{"compound": "Ca6BiSbN2", "space_group": "Fm-3m", "method": "GGA-PBEsol", "bulk modulus K [GPa]": 61}
{"compound": "cubic CaSiO3 perovskite", "space_group": "Pm-3m", "method": "revPBE", "bulk modulus K [GPa]": 191, "measured": "bulk modulus 236 GPa (perovskite, X-ray diffraction compression)"}
{"compound": "BiSbSe2Te", "space_group": "R3m", "method": "optB88-vdW", "bulk modulus K [GPa]": 35, "measured": "BiSbSe2Te (alloy, R-3m): bulk modulus 46.5 GPa (high-pressure X-ray diffraction)"}
{"compound": "ScBiFe2O6", "space_group": "R3", "method": "SevenNet-l3i5 (machine-learned potential)", "bulk modulus K [GPa]": 137}
{"compound": "TaNiAl2", "space_group": "I4/mmm", "method": "MACE-MPA-0 (machine-learned potential)", "remark": "doubtful: it relaxed to a cell whose proportions differ from the given one's by over 8%", "bulk modulus K [GPa]": 151}
{"compound": "ordered Mg0.75Cd0.25Te", "space_group": "P-43m", "method": "r²SCAN", "bulk modulus K [GPa]": 38}
{"compound": "GaSb", "space_group": "F-43m", "system": "keeping the GaBi lattice", "method": "GGA-PBE", "bulk modulus K [GPa]": 25, "measured": "unstrained GaSb (F-43m): bulk modulus 56.43 GPa"}
{"compound": "SnTe", "space_group": "Fm-3m", "system": "keeping the GeTe lattice", "method": "PET-MAD-S 1.6 (machine-learned potential)", "bulk modulus K [GPa]": 103, "measured": "unstrained SnTe (rock-salt, Fm-3m): bulk modulus 42 GPa"}
{"compound": "YInAl2O6", "space_group": "Cm", "method": "MACE-MPA-0+D3(BJ) (machine-learned potential)", "bulk modulus K [GPa]": 137}
{"compound": "KMgF3", "space_group": "Pm-3m", "system": "keeping the KMnF3 lattice", "method": "GGA-PBE", "bulk modulus K [GPa]": 35, "measured": "unstrained KMgF3 (perovskite, Pm-3m): bulk modulus 75.6 GPa (single crystal, 298 K, adiabatic, ultrasonic pulse)"}
{"compound": "ordered Hf0.75Ti0.25N", "space_group": "Cmmm", "method": "r2SCAN+D3(BJ)-ATM", "bulk modulus K [GPa]": 280}
{"compound": "CoRuSi2", "space_group": "P4mm", "method": "PET-OMat-S (machine-learned potential)", "bulk modulus K [GPa]": 197}
{"compound": "KBiS2", "space_group": "R-3m", "method": "LDA", "bulk modulus K [GPa]": 49}
{"compound": "ordered Ga0.8Al0.2As", "space_group": "I-4", "method": "PET-OMat-S (machine-learned potential)", "bulk modulus K [GPa]": 61}
{"compound": "FePt9", "space_group": "P-6m2", "method": "EAM (force field)", "bulk modulus K [GPa]": 260}
{"compound": "Na2GaBC2", "space_group": "P-6m2", "method": "SevenNet-0 (machine-learned potential)", "bulk modulus K [GPa]": 83}